Within AM05, LiAlGe (space group F-43m) is found to have an atomic volume of 17.9 Å3/atom. Measurements on LiAlGe (F-43m) find a volume of 17.81 Å³/atom (293 K, diffraction).
Cd2ZnSSe2 (space group P3m1) was studied in r²SCAN (remark: without LO-TO splitting), where its top zone-centre optical mode equals 319 1/cm.
Within PBEsol, Sc4Zr2Al2ON (space group I4/mmm) is found to have an average DOS within approximately ±0.2 eV of the Fermi level of 0.651 states/eV per atom, a modulus of rigidity (Hill average) of 72.53 GPa, a VRH-averaged elastic modulus E of 182.5 GPa, an elastic tensor component C11 of 231.8 GPa, an elastic tensor component C12 of 63.41 GPa and an elastic tensor component C13 of 77.86 GPa.
Within HSE06+BSE, BaAl2O4 (space group P6322) is found to have an electron–hole binding energy of the lowest direct excitonic state of 0.876 eV and a 589 nm refractive index with excitonic contributions included of 1.747. When BaAl2O4 (P63) is measured, the refractive index is 1.683 (at 589 nm).
Ba2AlIn3O8 (space group P3) was studied in TASK, where its harmonic mean of the directional hole effective masses equals 1.126 m_0.
Within PBEsol, Sr2AgO2Br (space group R-3m) (remark: without LO-TO splitting) is found to have a top zone-centre optical mode of 543 1/cm.
Within r²SCAN, RbAlSbH (space group P3m1) is found to have a frequency of the lowest Γ-point optical mode (negative values denote imaginary frequencies) of 74.53 1/cm, an average electronic part of the relative permittivity of 6.283, a long-wavelength refractive index n∞ averaged over polarisation directions of 2.507 and a birefringence Δn (ne − no) of -0.647.
YTaAs (space group I4/mmm) was studied in PET-OMat-S (machine-learned potential), where its atomic volume equals 20.5 Å3/atom.
HgZnSe2 (space group P-4m2) was studied in N12-SX, where its calculated bandgap equals 0.85 eV.
Within HSE06, Cd4SnGeO8 (space group C2/m) is found to have a calculated minimum direct energy gap of 1.879 eV.
TiGaSi (space group Cmcm) (+1.6% uniaxial strain along [010], other dimensions held) was studied in CHGNet 0.3.0 (machine-learned potential), where its frequency of the lowest Γ-point optical mode (negative values denote imaginary frequencies) equals 79.93 1/cm.
Within PBEsol, CsGaSe2-mC16 (space group C2/c) (on the lattice of CsAlSe2) is found to have a frequency of the lowest Γ-point optical mode (negative values denote imaginary frequencies) of 28.85 1/cm, an average electronic part of the relative permittivity of 4.551 and a long-wavelength refractive index n∞ averaged over polarisation directions of 2.133.
Si5CGe4 (space group R3m) (-1% uniaxial strain along [0001]) was studied in r²SCAN, where its frequency of the lowest Γ-point optical mode (negative values denote imaginary frequencies) equals 65.57 1/cm.
Within GAM, CuAgGaAlO4 (space group I-4) is found to have an atomic volume of 13.2 Å3/atom.
Within PBEsol, Mg3Zn3Se4Te2 (space group P3m1) is found to have an elastic tensor component C33 of 85.32 GPa, an elastic tensor component C44 of 14.68 GPa, a Hill-averaged Poisson ratio of 0.335, a longitudinal acoustic velocity (polycrystalline average) of 4.109 km/s, a transverse sound velocity vt of the polycrystalline aggregate of 2.046 km/s and a Debye temperature from elastic wave velocities of 230.1 K.
Hf2SnC (space group R3m) was studied in r²SCAN, where its atomic volume equals 17.4 Å3/atom.
Within PBEsol, InB2P2Sb (space group P3m1) is found to have a formation energy of 0.23 eV per atom.
Within MS2, AgYZn4 (space group P6/mmm) is found to have an atomic volume of 17.2 Å3/atom.
Within r2SCAN+rVV10, Ti10CdIn (space group C2/m) (-3% uniaxial strain along [100], other dimensions held) is found to have an average DOS within approximately ±0.4 eV of the Fermi level of 1.194 states/eV per atom.
Within LDA, CsAuO2 (space group C2/m) (remark: doubtful: it includes the strain energy of another functional's geometry) is found to have a formation energy of -0.94 eV per atom.
SnC4Si (space group P1) was studied in HSE06 (remark: doubtful: the cells may differ in a second way, such as a distortion that only some of them made, so their differences needn't come from the stated change), where its calculated bandgap equals 0.00 eV.
Within PBEsol, La2PtAgZn4 (space group Amm2) is found to have a formation energy of -0.49 eV per atom.
Within v2-sregTM, BaTa2S6 (space group P-31m) (remark: doubtful) is found to have a harmonic mean of the directional hole effective masses of 0.682 m_0.
Au4ZrS4 (space group I-42m) was studied in r2SCAN+SOC, where its formation energy equals -0.36 eV per atom.